DFT results

| crystal | space group | theory | remark | top optical phonon [cm⁻¹] | measured |
|---|---|---|---|---|---|
| Mg2SiO4 | P-3m1 | rigid-ion Morse (force field) | without LO-TO splitting | 889 | Mg2SiO4 (Fd-3m): highest zone-centre phonon 834 cm⁻¹ (Raman) |